According to GGA-PBEsol, InBPSb (R3m) has a compression modulus of 77 GPa. At the GGA-PBE level, TaP (P6̄m2, No. 187) shows a volume of 16.0 A^3/atom. According to GGA-PBE, MgCdZn2O4 (P3m1) has a calculated direct gap Eg,dir of 0.459 eV. According to GGA-PBEsol, LaAl₇N₈ (P4/mmm, No. 123) (on the lattice of InAl7N8) has a N(E) within ~0.4 eV of EF of 0.078 states/eV per atom. According to GGA-PBEsol, cubic Mg₂Si has a longitudinal sound speed in the polycrystalline material of 7.657 km/s, an isotropic aggregate VS of 4.790 km/s and a Debye temperature derived from elastic moduli of 568.8 K. As measured, it has a Debye temperature of 398 K. According to GGA-PBE, Hf₂Ag (I4/mmm, No. 139) has a N(E) within ~0.2 eV of EF of 0.409 states/eV per atom and a mean Fermi velocity ⟨vF⟩ of 4.691 10⁵ m/s. According to GGA-PBE, In₃Ga₂P₄As (R3m, No. 160) has an a-axis lattice constant of 4.121 Å, a c-axis lattice parameter of 50.57 Å, a ρ_calc of 4.572 g/cc and a mean NN distance of 2.497 Å. According to GGA-PBEsol, NiPtAg6Cu8 (Pm) has a N(E) within ~0.4 eV of EF of 0.395 states/eV per atom. According to rev-vdW-DF2, PbSe (Cmcm, No. 63) (+2.4% uniaxial strain along [100]) has an a-axis lattice constant of 4.385 Å, a b-axis length of 12.01 Å, a c-axis lattice parameter of 4.407 Å, a ρ_calc of 8.193 g/cc, a mean NN distance of 2.836 Å and a shortest Pb–X distance (X in the first shell) of 2.836 Å. Measurements on unstrained PbSe (Fm-3m) find a density of 8.27 g/cm³ (theoretical (fully dense) density). According to PBE+D3(BJ), Ta2Mo2O11 (R-3m) has an a-axis lattice constant of 5.677 Å, a c-axis lattice parameter of 25.28 Å, a ρ_calc of 5.152 g/cc, a mean NN distance of 1.814 Å, a shortest Ta–X distance (X in the first shell) of 1.920 Å and a largest Ta–ligand distance in the first coordination shell of 2.050 Å. Experiment gives it a = 5.625, c = 25.151 Å (296 K, powder X-ray diffraction). At the GGA-PBE level, RuCoNi (P2₁/m, No. 11) shows a N(E) within ~0.2 eV of EF of 1.445 states/eV per atom, a near-EF spin polarization of -16.56 % and a maximum atom-resolved spin moment of 1.066 Bohr magnetons. According to GGA-PBE, SnGeC₁₄ (P4̄m2, No. 115) (-0.5% biaxial strain in the (001) plane) has a volume of 7.6 A^3/atom. At the revPBE level, a free-standing 2D crystal of CuO (+1.2% uniaxial strain in its plane, at right angles to a shortest lattice vector) shows a N(E) within ~0.2 eV of EF of 0.441 states/eV per atom. At the GGA-PBE level, a sheet of ScBiSe2Te shows a calculated band gap of 1.46 eV. According to r2SCAN meta-GGA, RbKNiF₄ (P4/mmm, No. 123) has a net magnetic moment μ of 0.00 μB/atom. According to rVV10, TaPtS₂Se₂ (C2/m, No. 12) has a ρ_calc of 7.446 g/cc, a mean NN distance of 2.514 Å, an a-axis lattice constant of 13.08 Å, a b-axis length of 3.632 Å, a c-axis lattice parameter of 6.235 Å and a cell angle beta (conventional cell) of 115.8 °.